{"compound": "LiGd2RuO6", "space_group": "P21/c", "method": "r2SCAN", "volume [Å³ per atom]": 11.5}
{"compound": "CaZnTeSe", "space_group": "R3m, no. 160", "method": "r²SCAN+rVV10", "volume [Å³ per atom]": 31.7}
{"compound": "TmMn6Si6", "space_group": "P6/mmm, no. 191", "method": "r2SCAN", "volume [Å³ per atom]": 13.3}
{"compound": "CaAu2Si2", "space_group": "I4/mmm, no. 139", "lab value": "volume = 18.70 Å³/atom (diffraction)", "method": "r2SCAN", "volume [Å³ per atom]": 18.8}
{"compound": "chalcopyrite-type LiPN2", "lab value": "volume = 9.31 Å³/atom (diffraction)", "method": "r2SCAN", "volume [Å³ per atom]": 9.3}
{"compound": "magnesium hafnate", "space_group": "R3c, no. 161", "method": "r2SCAN", "volume [Å³ per atom]": 11.4}
{"compound": "PdSnSe2", "space_group": "Pmn21", "method": "r²SCAN+rVV10", "volume [Å³ per atom]": 21.7}
{"compound": "orthorhombic calcium metatantalate", "lab value": "volume = 12.41 Å³/atom (diffraction)", "method": "r2SCAN", "volume [Å³ per atom]": 12.4}
{"compound": "LuNi4P2", "space_group": "P42/mnm, no. 136", "method": "r2SCAN", "volume [Å³ per atom]": 12.4}
{"compound": "TaNb2O6", "space_group": "P21/c", "method": "HSE06", "volume [Å³ per atom]": 11.6}
{"compound": "La3O3S", "space_group": "R-3, no. 148", "method": "r2SCAN", "volume [Å³ per atom]": 21.1}
{"compound": "Tb2SeS2", "space_group": "Pnma", "method": "HSEsol", "volume [Å³ per atom]": 21.8}
{"compound": "KLiS", "space_group": "P4/nmm, no. 129", "method": "r2SCAN", "volume [Å³ per atom]": 21.5}
{"compound": "thortveitite-type yttrium pyrosilicate", "lab value": "volume = 12.92 Å³/atom (280 K, diffraction)", "method": "r2SCAN", "volume [Å³ per atom]": 13.0}
{"compound": "CuGePS", "space_group": "Pca21, no. 29", "method": "r²SCANh", "volume [Å³ per atom]": 18.7}
{"compound": "HfZr4C5", "space_group": "I4/mmm", "method": "r2SCAN", "volume [Å³ per atom]": 13.0}
{"compound": "ordered Cd0.5Zn0.5SiP2", "space_group": "I-4, no. 82", "method": "HSE06", "volume [Å³ per atom]": 20.1}
{"compound": "Pr6MoO12", "space_group": "R-3, no. 148", "method": "r²SCAN+rVV10", "volume [Å³ per atom]": 15.4}
{"compound": "Cs2NaSbBr6", "space_group": "Fm-3m, no. 225", "method": "r²SCAN+rVV10", "volume [Å³ per atom]": 35.5}
{"compound": "Cu4MnTe4", "space_group": "I-42m, no. 121", "method": "r²SCAN+U", "volume [Å³ per atom]": 23.6}
{"compound": "BaLaSn", "space_group": "I4/mmm, no. 139", "method": "PBEsol", "volume [Å³ per atom]": 38.1}
{"compound": "Hf5VSi4", "space_group": "P4/m, no. 83", "method": "r2SCAN", "volume [Å³ per atom]": 17.3}
{"compound": "MgZnO2", "space_group": "I-42d", "method": "r2SCAN", "volume [Å³ per atom]": 11.8}
{"compound": "Ba3Fe2WO9", "space_group": "P63/mmc", "method": "r²SCAN+U", "volume [Å³ per atom]": 13.6}